First-principles data

crystal	space group	system	functional	result	experiment
H12CrP4Cl2I	C2/m	-	DFT-PBEsol	density 1.805 g/cm³; mean distance to the nearest neighbour 1.622 Å; lattice constant a 10.60 Å; lattice constant b 9.346 Å; lattice constant c 7.656 Å; β of the conventional cell 110.6 °	-
Cu5ZnO6	No. 164	-	DFT-PBEsol	density 7.178 g/cm³; mean distance to the nearest neighbour 2.094 Å; lattice constant a 2.969 Å; lattice constant c 14.52 Å; mean distance from the Cu site to its 6 nearest neighbours 2.096 Å	-
MgCoO2	No. 47	-	DFT-PBE	density 5.042 g/cm³; mean distance to the nearest neighbour 2.103 Å; lattice constant a 2.937 Å; lattice constant b 3.010 Å; lattice constant c 4.293 Å; mean distance from the Mg site to its 6 nearest neighbours 2.117 Å	-
Hf4Se5Te3	Cm	Cm order with 54% unlike pairs	PBE+D3(BJ)	density 7.931 g/cm³; mean distance to the nearest neighbour 2.715 Å; lattice constant a 26.16 Å; lattice constant b 3.759 Å; lattice constant c 6.529 Å; β of the conventional cell 103.3 °	-
HfSn2GeO8	No. 6	-	DFT-PBEsol	density 6.537 g/cm³; mean distance to the nearest neighbour 1.984 Å; lattice constant a 3.913 Å; lattice constant b 3.914 Å; lattice constant c 10.23 Å; β of the conventional cell 90.11 °	-
Ni3Sn-type MoRh3	-	-	DFT-PBE	density 11.76 g/cm³; mean distance to the nearest neighbour 2.698 Å; lattice constant a 5.498 Å; lattice constant c 4.367 Å; mean distance from the Rh site to its 12 nearest neighbours 2.724 Å	a = 5.456, c = 4.35 Å (ε, MgCd3 type)
GaB5N3Sb3	No. 187	-	rev-vdW-DF2	density 4.720 g/cm³; mean distance to the nearest neighbour 1.986 Å; lattice constant a 3.345 Å; mean distance from the Sb site to its 3 nearest neighbours 2.038 Å	-
Pb3ZrHf2O9	No. 65	-	DFT-r2SCAN	density 9.501 g/cm³; mean distance to the nearest neighbour 2.188 Å; lattice constant a 5.850 Å; lattice constant b 17.58 Å; lattice constant c 4.126 Å; mean distance from the Hf site to its 6 nearest neighbours 2.061 Å	-
K2AuBi	No. 216	-	DFT-r2SCAN	density 6.986 g/cm³; mean distance to the nearest neighbour 3.343 Å; lattice constant a 7.721 Å; mean distance from the K site to its 8 nearest neighbours 3.343 Å	-
LiScSe2	No. 74	-	DFT-r2SCAN	density 4.254 g/cm³; mean distance to the nearest neighbour 2.694 Å; lattice constant a 5.420 Å; lattice constant b 5.427 Å; lattice constant c 11.14 Å; mean distance from the Sc site to its 4 nearest neighbours 2.700 Å	-
ordered MoSe1.5Te0.5	No. 156	-	PBE+D3(BJ)	density 7.417 g/cm³; mean distance to the nearest neighbour 2.562 Å; lattice constant a 3.331 Å; lattice constant c 25.92 Å; mean distance from the Mo site to its 6 nearest neighbours 2.577 Å	-
2H-Ag	-	-	DFT-PBEsol	density 10.72 g/cm³; mean distance to the nearest neighbour 2.866 Å; lattice constant a 2.866 Å; lattice constant c 4.697 Å; mean distance from the Ag site to its 12 nearest neighbours 2.870 Å	a = 2.93, c = 4.79 Å (diffraction); Ag (cubic close-packed, Fm-3m): density 10.5 g/cm³
ScLaBiAlO6	No. 146	-	DFT-PBE	density 6.309 g/cm³; mean distance to the nearest neighbour 2.070 Å; lattice constant a 5.703 Å; lattice constant c 14.46 Å; mean distance from the La site to its 6 nearest neighbours 2.478 Å	-
SiMoN2	No. 123	-	DFT-r2SCAN	density 6.375 g/cm³; mean distance to the nearest neighbour 2.136 Å; lattice constant a 3.020 Å; lattice constant c 4.341 Å; mean distance from the Si site to its 6 nearest neighbours 2.147 Å	-
orthorhombic perovskite CsPbCl3	-	-	DFT-PBE	density 4.181 g/cm³; mean distance to the nearest neighbour 3.000 Å; lattice constant a 9.565 Å; lattice constant b 4.496 Å; lattice constant c 16.49 Å; mean distance from the Cl site to its first shell of neighbours 2.950 Å	density 4.24 g/cm³ (orthorhombic, 298 K), a = 7.9, b = 11.25, c = 7.9 Å (295 K, powder XRD, on the paper's own axes)
ScAgO2	No. 160	-	DFT-PBEsol	density 5.951 g/cm³; mean distance to the nearest neighbour 2.102 Å; lattice constant a 3.139 Å; lattice constant c 18.13 Å; mean distance from the O site to its first shell of neighbours 2.238 Å	-
NaP	No. 123	-	DFT-PBEsol	density 2.636 g/cm³; mean distance to the nearest neighbour 2.781 Å; lattice constant a 2.781 Å; lattice constant c 4.396 Å; mean distance from the P site to its 12 nearest neighbours 2.893 Å	-
GaAs	No. 194	-	rev-vdW-DF2	density 4.430 g/cm³; mean distance to the nearest neighbour 2.365 Å; lattice constant a 4.097 Å; mean distance from the Ga site to its 3 nearest neighbours 2.365 Å	GaAs (zincblende, F-43m): density 5.31 g/cm³ (300 K)
NbC	P63/mmc	at 10 GPa	DFT-PBE	density 6.895 g/cm³; mean distance to the nearest neighbour 2.103 Å; shortest distance from Nb to another atom 2.103 Å	NbC (Fm-3m) at ambient pressure: density 7780 kg/m³ (298 K)
CaSc2NbO6	No. 155	-	DFT-PBEsol	density 4.367 g/cm³; mean distance to the nearest neighbour 1.985 Å; lattice constant a 5.580 Å; lattice constant c 13.49 Å; mean distance from the Ca site to its 3 nearest neighbours 2.200 Å	-
HfVO4	No. 4	alternating spin-up and spin-down (010) planes	DFT-PBEsol	density 8.041 g/cm³; mean distance to the nearest neighbour 1.969 Å	-
spinel ZnAl2S4	-	-	DFT-PBEsol	density 3.313 g/cm³; mean distance to the nearest neighbour 2.343 Å; lattice constant a 9.976 Å; mean distance from the Al site to its 6 nearest neighbours 2.406 Å	density 3.306 g/cm³ (spinel, X-ray density), a = 9.988 Å (α, spinel)
VN	No. 194	-	DFT-PBEsol	density 6.415 g/cm³; mean distance to the nearest neighbour 2.042 Å; lattice constant a 2.719 Å; lattice constant c 10.50 Å; mean distance from the V site to its 6 nearest neighbours 2.046 Å	VN (B1 rock-salt, Fm-3m): density 6.102 g/cm³ (calculated from X-ray lattice constant)
ordered Ba0.5Sr0.5PbO3	No. 123	-	DFT-r2SCAN	density 7.855 g/cm³; mean distance to the nearest neighbour 2.302 Å; lattice constant a 4.268 Å; lattice constant c 8.534 Å; mean distance from the Pb site to its 6 nearest neighbours 2.134 Å	-